ZrRuH [P4/mmm] was studied in PBE, where its volume equals 12.6 Å³/atom.

Ge$_{2}$(SH)$_{2}$S$_{3}$ [P$\bar{1}$, #2] was studied in r²SCAN+rVV10, where its volume equals 20.9 Å³/atom.

Within r2SCAN, BC [F$\bar{4}$3m, #216] is found to have a volume of 6.8 Å³/atom.

Within r²SCAN+rVV10, Li$_{4}$CdP$_{2}$ [P3m1, #156] is found to have a volume of 16.7 Å³/atom.

Within r2SCAN, Zr$_{3}$SnO$_{8}$ [P2, #3] is found to have a volume of 12.3 Å³/atom.

Pt2AgH [P3m1] was studied in r2SCAN, where its volume equals 12.9 Å³/atom.

K$_{2}$Zn(TeO$_{3}$)$_{2}$ [R$\bar{3}$m, #166] was studied in r2SCAN, where its volume equals 16.6 Å³/atom.

Within vdW-DF-cx, Bi2HgTe4 [R-3m] is found to have a volume of 31.9 Å³/atom.

Within r2SCAN, carbon dioxide [Pa$\bar{3}$, #205] is found to have a volume of 14.5 Å³/atom. Measurements on it find a volume of 14.82 Å³/atom (150 K, diffraction).

Zr2NbIn [P4/mmm] was studied in r2SCAN, where its volume equals 21.3 Å³/atom.

Within r2SCAN, Sc3InO [Pm-3m] is found to have a volume of 17.4 Å³/atom.

orthorhombic SrCuO$_{2}$ was studied in PBE, where its volume equals 14.7 Å³/atom.